DFT results

## BaHfAs2O8 (C2/m)
DFT (LDA) results
calculated minimum direct band gap: 4.134 eV

## LiSbO₃ (R-3c, no. 167)
DFT-r2SCAN results
calculated minimum direct band gap: 2.909 eV

## Sn4H8N2S2 (C2/c), +2% biaxial strain in the (001) plane
DSH results
calculated minimum direct band gap: 3.877 eV

## ordered TiSe₁.₅Te₀.₅ (P3m1, no. 156)
DFT-HSE06 results
calculated minimum direct band gap: 0.781 eV

## Ti₂SnHfS₈ (P3m1, no. 156)
rev-vdW-DF2 results
calculated minimum direct band gap: 0.433 eV

## C16H10CdN4O2 (P-1)
r2SCAN+D3(BJ) results
calculated minimum direct band gap: 2.647 eV

## Pb₃Zn₂Sn₃S₈ (Cm, no. 8)
DFT-HSE06 results
remark: doubtful: the gap is so narrow that the bands may be crossed or inverted
calculated minimum direct band gap: 0.477 eV

## C₁₈H₁₈Br₂N₂O₂ (P-1, no. 2)
GW (G0W0@PBEsol) results
calculated minimum direct band gap: 5.541 eV

## W₃S₂Se₂Te₂ (P3m1, no. 156), -3% biaxial (0001) strain at constant perpendicular cell length
r2SCAN+D3(BJ) results
remark: doubtful: the gap is so narrow that the bands may be crossed or inverted
calculated minimum direct band gap: 0.557 eV

## Na₂H₁₆SO₁₂ (P-1, no. 2), (001) biaxial strain, ε = +1.5%
HSE06+D3 results
calculated minimum direct band gap: 7.086 eV

## β-cristobalite SiO2 (I-42d), -2.4% biaxial strain in the (100) plane
DD-r2SCANH results
calculated minimum direct band gap: 10.72 eV
measured: unstrained SiO2 (P42/mnm): optical gap 8.75 eV (single crystal, 290 K, optical absorption threshold)

## CH₄Sb₂Te (P2₁2₁2, no. 18), at 0.5 GPa
DFT (LDA) results
calculated minimum direct band gap: 0.372 eV

## Li₃NbO₄ (P2/c, no. 13)
RS-DDH results
calculated minimum direct band gap: 6.408 eV

## TiO3 (Cmcm)
HSE06+D3(BJ) results
calculated minimum direct band gap: 4.056 eV

## C₆FI₂N₃O₆ (C2, no. 5), with the lattice vectors of C₆HI₂N₃O₆
HISS+SOC results
calculated minimum direct band gap: 2.957 eV

## C₈H₃₂N₄O₁₆P₄ (I-4, no. 82), at 1 GPa
DD-r2SCANH results
calculated minimum direct band gap: 10.20 eV

## SrCu₂O₂ (I4₁/amd, no. 141), +1.5% uniaxial deformation along [110]
DFT (LDA) results
calculated minimum direct band gap: 1.738 eV
measured: unstrained SrCu2O2 (I41/amd): band gap 3.3 eV

## K₄HgP₂ (R-3m, no. 166)
DFT (LDA) results
calculated minimum direct band gap: 0.888 eV

## SrZrTi2O7 (C2)
B1WC results
calculated minimum direct band gap: 5.490 eV

## MgIn2Se4 (I422), at 4 GPa
DFT-HSE06 results
calculated minimum direct band gap: 0.704 eV
median energy of optical transitions: 4.717 eV

## ordered CoPTe₀.₆₂₅Se₀.₃₇₅ (P1, no. 1)
DFT-r2SCAN results
remark: doubtful: the cell isn't fully relaxed
calculated minimum direct band gap: 0.767 eV

## ordered In₀.₄Ga₀.₆P₀.₈Sb₀.₂ (Cm, no. 8)
DFT (LDA) results
calculated minimum direct band gap: 0.439 eV

## ZnGa₂S₂TeSe (P1, no. 1), +1.6% uniaxial deformation along [001]
DFT-HSE06 results
calculated minimum direct band gap: 2.513 eV
median energy of optical transitions: 6.304 eV
strain energy Es: 1.448 meV/atom
tension-positive uniaxial stress: 1.246 GPa

## Li4ZrS4 (I-42m)
DFT-HSE06 results
calculated minimum direct band gap: 4.371 eV
mh* (harmonic average over directions): 1.573 m_0

## InP, +4.5% shear, axes [001] and [110]
DFT-HSE06 results
calculated minimum direct band gap: 1.226 eV
mh* (harmonic average over directions): 0.195 m_0
strain energy Es: 7.420 meV/atom
stress in shear: 2.133 GPa
measured: unstrained InP (F-43m): hole mass 0.64 m_e (weighted average); unstrained InP (sphalerite, F-43m): band gap 1.35 eV (at Γ)

## ordered Cs₀.₅Rb₀.₂₅K₀.₂₅CdSb (C2/m, no. 12), at 4 GPa
DFT-HSE06 results
calculated minimum direct band gap: 1.123 eV

## C₁₄H₁₆N₂Se₆ (P-1, no. 2), at 4 GPa
rVV10 results
calculated minimum direct band gap: 0.992 eV

## Sr₃WO₆ (C2/m, no. 12)
GW (G0W0@HSE06) results
calculated minimum direct band gap: 5.267 eV
median energy of optical transitions: 10.40 eV

## Yb₂H₃Br (P-3m1, no. 164)
DFT-r2SCAN results
remark: 4f levels left out
calculated minimum direct band gap: 2.793 eV

## Ga₂S₃ (Cm, no. 8)
r2SCANh results
calculated minimum direct band gap: 2.597 eV
measured: Ga2S3 (Cc): band gap 3.2 eV

## calcite-type InBO₃ (R-3c, no. 167)
HSE06@PBE results
calculated minimum direct band gap: 5.121 eV

## LuI₃O₉ (P2₁/c, no. 14)
revPBE0 results
calculated minimum direct band gap: 5.375 eV